{"compound": "AgI", "space_group": "F-43m, No. 216", "method": "r2SCANh", "static dielectric constant κ": 6, "experimental value": "static permittivity 10 (sphalerite)"}
{"compound": "Bi4Ge3O12", "space_group": "I-43d", "method": "HSE", "static dielectric constant κ": 14, "experimental value": "static permittivity 16.3"}
{"compound": "Ga2BaGe2O8", "space_group": "P2_1/c, No. 14", "method": "PBE+D3", "static dielectric constant κ": 8, "experimental value": "static permittivity 7 (P21/a, ceramic, at ~13 GHz, 98% dense)"}
{"compound": "rock-salt EuS", "space_group": "Fm-3m, No. 225", "method": "HSE", "static dielectric constant κ": 14, "experimental value": "static permittivity 11.1"}
{"compound": "calciotantite (Ta4CaO11)", "method": "r2SCAN0", "static dielectric constant κ": 33, "experimental value": "static permittivity 30 (in the basal plane, LCR meter)"}
{"compound": "AlSb", "space_group": "F-43m, No. 216", "method": "HSE06+D3", "static dielectric constant κ": 11, "experimental value": "static permittivity 11 (zincblende)"}
{"compound": "ZrO2", "space_group": "P42/nmc", "method": "HSEsol", "static dielectric constant κ": 38, "experimental value": "static permittivity 26 (tetragonal, ceramic, 298 K, at 100 kHz)"}
{"compound": "monoclinic WNiO4", "method": "DFT-LDA", "static dielectric constant κ": 24, "experimental value": "static permittivity 19.7 (298 K, epsilon33 component, 5-500 kHz)"}
{"compound": "chalcopyrite ZnSiP2", "method": "revPBE+D3", "static dielectric constant κ": 12, "experimental value": "static permittivity 11.2"}
{"compound": "mullite-type Mn2BiO5", "method": "HSE06+D3", "static dielectric constant κ": 25}
{"compound": "orthorhombic GeS", "method": "r2SCAN+D4", "static dielectric constant κ": 17, "experimental value": "static permittivity 25.1 (along c)"}
{"compound": "fergusonite NbLaO4", "space_group": "C2/c, No. 15", "method": "revPBE", "static dielectric constant κ": 19, "experimental value": "static permittivity 20 (ceramic, microwave frequency)"}
{"compound": "CoNb2O6", "space_group": "Pbcn", "method": "r2SCAN+U, with HSE06's ε∞", "static dielectric constant κ": 24, "experimental value": "static permittivity 20.5 (ceramic, at microwave frequencies)"}
{"compound": "Sr(NO3)2", "space_group": "Pa-3", "method": "r2SCAN+rVV10", "static dielectric constant κ": 5, "experimental value": "static permittivity 5.18 (Sr(NO3)2 structure, single crystal, 298 K)"}
{"compound": "Li2B4O7", "space_group": "I4_1cd, No. 110", "method": "RPBE", "remark": "it relaxed far from the starting structure", "static dielectric constant κ": 6, "experimental value": "static permittivity 9.5 (single crystal, (110)-cut <001>-propagation SAW substrate)"}
{"compound": "cubic spinel Ga2ZnO4", "method": "r2SCAN0", "static dielectric constant κ": 10, "experimental value": "static permittivity 9.8 (spinel, at 9 GHz, depends on ceramic density)"}